Computed values

Ga₃SbAs₂ [P3m1] by PBE+D3(BJ) (remark: doubtful: it includes the strain energy of another functional's geometry) => formation energy per atom -0.21 eV per atom
Al5InSb4As2 [Cm] by DFT-LDA => formation energy per atom -0.24 eV per atom
La₄PdNiO₈ [C2/m] by DFT (PBE) (remark: not the ground state) => electronic density of states near the Fermi level (within about 0.4 eV) 0.156 states/eV per atom, degree of spin polarisation around E_F -10.73 %, highest spin magnetic moment among all atomic sites 1.240 μB
FeTe, sheet by DFT (PBEsol) => E_vac − E_F 4.29 eV
FeB-type MnB [Pnma], at 1.5 GPa by DFT (PBEsol) => distance from B to its farthest first-shell neighbor 1.796 Å, relative change in volume ΔV/V_0 -0.534 %
ErNiSi₃ [Cmmm] by DFT (PBE) => formation energy per atom -0.68 eV per atom
CsBa₂AsBr₂ [P6̄m2] by PET-OMAD-S+D3(BJ) (machine-learned potential) (remark: without LO-TO splitting) => highest Γ-point phonon frequency 178 1/cm
Bi₂O₂Te [I4/mmm] by DFT (PBE) => atomic volume 21.3 Å^3/atom
K₂PtC₂ [P3̄m1] by DFT (r2SCAN) => incompressibility 43 GPa
Cd₃Cu₄O₇ [Imm2] by DFT (PBEsol) => atomic volume 11.4 Å^3/atom
Mg2STe [R3m] by DFT (PBE) => atomic volume 28.3 Å^3/atom
TiO₂ [P3₂21] by SevenNet-0 (machine-learned potential) => atomic volume 20.1 Å^3/atom [observed: TiO2 (P42/mnm): volume 10.40 Å³/atom (diffraction)]
Al₆C₃As₂ [R3̄m] by MACE-MPA-0 (machine-learned potential) (remark: without LO-TO splitting) => highest Γ-point phonon frequency 768 1/cm
Zn2PI [P3m1] by GW (G0W0@PBE) => computed bandgap 1.69 eV
Pb2HfNbO6 [R3m] by DFT (PBEsol) => calculated density 9.552 g cm⁻³, mean nearest-neighbour (NN) spacing 2.142 Å, unit-cell edge length a 5.755 Å, length of lattice vector c 14.21 Å, closest interatomic contact involving lead 2.643 Å
ScZn₂Se₃F [P6̄m2], P = 2 GPa by DFT (r2SCAN) => relative change in volume ΔV/V_0 -2.043 %
tetragonal Mo₂B [I4/mcm] by DFT (PBEsol) => electronic density of states near the Fermi level (within about 0.2 eV) 0.677 states/eV per atom
Y3GaN4 [P-43m] by DFT (PBE) => computed bandgap 0.42 eV
antifluorite Li₂Se by rSCAN (remark: without LO-TO splitting) => highest Γ-point phonon frequency 348 1/cm
W₂Mo₂SeTe₇ [P3m1], under +2.4% shear between [11̄00] and [0001] by rev-vdW-DF2 => mean nearest-neighbour (NN) spacing 2.708 Å, minimum distance from Te to its nearest neighbors 2.729 Å, distance from Te to its farthest first-shell neighbor 2.748 Å
AgCu₄Al₅ [C2/m], +2.4% [010] uniaxial strain by DFT (r2SCAN) => unit-cell edge length a 12.23 Å, length of lattice vector b 4.159 Å, length of lattice vector c 6.980 Å, calculated density 5.653 g cm⁻³, mean nearest-neighbour (NN) spacing 2.478 Å, minimum distance from Ag to its nearest neighbors 2.637 Å
Y₂ScInN₄ [P2/m] by GW (G0W0@PBE) => computed bandgap 1.49 eV
SrTiO₃ [P4mm], ε_biax = +0.8% in the (001) plane by rigid-ion Morse (force field) => atomic volume 12.2 Å^3/atom [observed: unstrained SrTiO3 (Pm-3m): volume 11.91 Å³/atom (diffraction)]
HgSiN₂ [P3m1], P = 7.5 GPa by DFT (PBE) => unit-cell edge length a 3.072 Å, length of lattice vector c 5.901 Å, calculated density 8.836 g cm⁻³, mean nearest-neighbour (NN) spacing 1.842 Å, minimum distance from N to its nearest neighbors 1.626 Å, distance from N to its farthest first-shell neighbor 1.888 Å